Q: What does PW91 give for cubic Ge3V [Pm-3n]?
A: The theoretical band gap is 0.00 eV.

Task: estimate the PBE0@PBE result for Pb4Nb2O9 [P-3m1] (at 4 GPa).
Answer: theoretical band gap 3.84 eV

Task: estimate the GGA-PBEsol result for orthorhombic Ca2O6SnTi [Pmm2].
Answer: theoretical band gap 2.79 eV

Q: What does LDA give for trigonal PtS2 [P-3m1] (-1.5% uniaxial strain along [11-20])?
A: The theoretical band gap is 0.00 eV.
In experiments on unstrained PtS2 (P-3m1), the band gap is 0.7 eV (powder, quoted from Hulliger).

Task: estimate the HSEsol result for Ga3N2Sb [P63mc].
Answer: theoretical band gap 0.00 eV

Q: What does HSE06@PBE give for BC2N [Pmm2]?
A: The theoretical band gap is 2.81 eV.
Experiment gives BC2N (phase not stated) a band gap of 2.0 eV.

Task: estimate the PBE0 result for tetragonal ordered Hf0.5Ti0.5O2 [P-4m2].
Answer: theoretical band gap 4.71 eV
Measurements on Hf0.5Ti0.5O2 (orthorhombic, Pbcn) find an optical gap of 3.42 eV (film, annealed, indirect allowed transition, XPS Hf:Ti 0.38:0.62, optical absorption).

Task: estimate the GGA-PBEsol result for cubic AlN [F-43m] (+2.25% biaxial strain in the (111) plane, other dimensions held).
Answer: theoretical band gap 3.04 eV
In the lab, unstrained AlN (zinc blende, F-43m) shows a band gap of 5.34 eV (indirect).

Task: estimate the GGA-PBEsol result for alpha-O3W [P4/ncc].
Answer: theoretical band gap 0.70 eV
As measured, O3W (P21/c) has a band gap of 2.6 eV (bulk).

Q: What does LDA give for tetragonal ordered Zr0.5Ti0.5O2 [P-4m2]?
A: The theoretical band gap is 2.34 eV.
Experiment gives Zr0.5Ti0.5O2 (alloy, Pbcn) a band gap of 3.65 eV (diffuse reflectance at room temperature).

Task: estimate the r²SCAN result for cubic LuN [Fm-3m] (-0.8% biaxial strain in the (001) plane) (remark: doubtful: so small a gap may close between the k-points).
Answer: theoretical band gap 0.04 eV
In experiments on unstrained LuN (rock-salt, Fm-3m), the band gap is 1.55 eV.

Task: estimate the HSE06@PBE result for hexagonal CdS.
Answer: theoretical band gap 1.97 eV
When it is measured, the band gap is 2.4 eV (bulk).

Task: estimate the GW (G0W0@PBEsol) result for trigonal Te.
Answer: theoretical band gap 0.44 eV
Measurements on it find a band gap of 0.34 eV (298 K).

Q: What does PBE+SOC give for trigonal ordered In0.5Ga0.5Sb [P3m1] (at 6 GPa)?
A: The theoretical band gap is 0.00 eV.
As measured, In0.5Ga0.5Sb (alloy, F-43m) at ambient pressure has a band gap of 0.34 eV.

Task: estimate the HSE06@PBE result for trigonal LaLuO3 [P3m1] (+0.5% biaxial strain in the (0001) plane).
Answer: theoretical band gap 5.88 eV
As measured, LaLuO3 (Pnma) has an optical gap of 5.6 eV (at an unstated temperature, on a single crystal).

Q: What does WC give for cubic AgAsCs2I6 [Fm-3m] (at 2 GPa) (remark: doubtful: the gap is so narrow that the bands may be crossed or inverted)?
A: The theoretical band gap is 0.05 eV.

Q: What does GGA-PBE give for orthorhombic CoMn3Ni2P3 [Amm2]?
A: The theoretical band gap is 0.00 eV.

Q: What does GGA-PBE give for MnFe3Pd2Pt2 [P4mm] (-2.4% uniaxial strain along [001])?
A: The theoretical band gap is 0.00 eV.

Q: What does HSE06@PBE give for tetragonal HfO2 [P4_2/nmc]?
A: The theoretical band gap is 6.46 eV.
Experimentally, HfO2 (monoclinic, P21/c) has a band gap of 5.8 eV.

Task: estimate the LDA result for Cd4SeTe3 [Pmm2].
Answer: theoretical band gap 0.34 eV

Task: estimate the MS2 result for trigonal Cd5HgSe2Te4 [P3m1] (remark: doubtful: the gap is so narrow that the bands may be crossed or inverted).
Answer: theoretical band gap 0.11 eV

Q: What does GW (G0W0@PBE) give for wurtzite BP [P6_3mc] (-3% uniaxial strain along [11-20])?
A: The theoretical band gap is 1.36 eV.
In experiments on unstrained BP (adamantine, F-43m), the band gap is 2.0 eV (300 K).

Task: estimate the HSE06 result for cubic ordered AlSb0.25As0.75 [P-43m].
Answer: theoretical band gap 1.40 eV

Task: estimate the HSEsol result for monoclinic ordered SnS1.75Se0.25 [Pm].
Answer: theoretical band gap 1.49 eV

Task: estimate the SCAN result for triclinic ordered Mg0.25Cd0.25Zn0.5O [P1].
Answer: theoretical band gap 1.15 eV

Q: What does r²SCAN+D3(BJ) give for BiSbSe3 [Cm]?
A: The theoretical band gap is 0.36 eV.

Task: estimate the LDA result for rhombohedral C3W2Zr2 [R3m] (-0.5% biaxial strain in the (0001) plane).
Answer: theoretical band gap 0.00 eV

Task: estimate the LDA result for monoclinic ordered TaW0.5Mo0.5S4 [Cm] (+3% shear strain between [010] and [100]).
Answer: theoretical band gap 0.00 eV

Q: What does r²SCAN give for triclinic ordered NbAs0.25P0.75 [P1]?
A: The theoretical band gap is 0.00 eV.

Task: estimate the HSE06@PBE result for trigonal ordered Mg0.5Zn0.5Se [P3m1].
Answer: theoretical band gap 2.48 eV

Task: estimate the GGA-PBE result for La2Ti2O7 [Cmc21] (-1.5% biaxial strain in the (001) plane).
Answer: theoretical band gap 3.15 eV
Experiment gives unstrained La2Ti2O7 (monoclinic perovskite, P21) a band gap of 3.8 eV.

Task: estimate the GW (G0W0@PBE) result for orthorhombic Ba2O6SnTi [Amm2].
Answer: theoretical band gap 3.83 eV